Formula; Symmetry; Case; Method; Remark; Result; experimental value
calcium tungsten oxide CaWO4; No. 88; -; HSE; -; ΔHf -2.67 eV per atom; formation enthalpy = -1645 kJ/mol, or -2.842 eV/atom (298 K, Barin's thermochemical tables)
OsGe2; C2/m; -; MACE-MPA-0 (a learned potential that was trained on PBE), at its own relaxed structure and not DFT's; -; ΔHf -0.09 eV per atom; -
Zr-Au compound ZrAu2; No. 139; -; r²SCAN; -; Zr spin magnetic moment ms 0.21 μB; -
PrAlO3; R-3c; -; r2SCAN+D3; -; "aggregate shear modulus 126 GPa; effective isotropic Young modulus Y 315 GPa; polycrystalline Poisson's ratio ν 0.250; elastic constant C11 376 GPa; elastic constant C12 144 GPa; elastic constant C13 102 GPa"; -
SmPd2Al3; P6/mmm; -; RPBE; -; "longitudinal wave velocity vl 5.21 km/s; speed of sound (shear) 2.93 km/s; Debye temperature TD 366 K"; -
sphalerite TeZn; -; on the r2SCAN+rVV10 structure; PBE0; -; calculated band gap 2.93 eV; band gap = 2.3 eV (bulk)
Ag2MoO4; Fd-3m; on the r2SCAN structure; GLLB-SC; -; calculated minimum direct band gap 4.04 eV; optical gap = 3.38 eV (the highest of five samples, the lowest being 3.30 eV, at an unstated temperature, by diffuse reflectance, on a powder)
rock-salt PbTe; Fm-3m; -; HSE06+D3; of the electrons alone, at long wavelengths; "index of refraction 4.91; double refraction 0.000"; refractive index = 5.67 (n_infinity, electronic long-wavelength limit)
LiGaSe2; Pna21; -; SCAN; -; mean atomic volume 23.3 Å3/atom; volume = 22.98 Å³/atom (diffraction)
Ba3Tb2P4S16; Pbcn; -; HSE; -; "cell parameter a 19.347 Å; b-axis lattice constant 10.396 Å; length of lattice vector c 12.753 Å"; a = 19.113, b = 10.261, c = 12.616 Å (293 K, diffraction, on the paper's own axes)
europium fluoride EuF3; No. 62; -; r2SCAN+rVV10; -; mean atomic volume 12.6 Å3/atom; volume = 12.74 Å³/atom (diffraction)
chromium gallium carbide Cr2GaC; No. 194; -; GGA-PBE; -; Cr spin magnetic moment ms 0.64 μB; -
pyrite-type MnSe2; Pa-3; on the r2SCAN structure; HSE; -; calculated minimum direct band gap 1.87 eV; -
BaO8SeV2; No. 62; -; AM05; -; calculated band gap 1.88 eV; band gap = 2.13 eV (powder, UV-vis diffuse reflectance)
α-GeTe; No. 160; -; B3LYP; it relaxed far from the starting structure; calculated band gap 2.79 eV; optical gap = 0.5 eV
Bi2MoO6; P21/c; -; GGA-PBEsol; -; "cell parameter a 17.153 Å; b-axis lattice constant 22.414 Å; length of lattice vector c 5.554 Å; β 90.44 deg"; -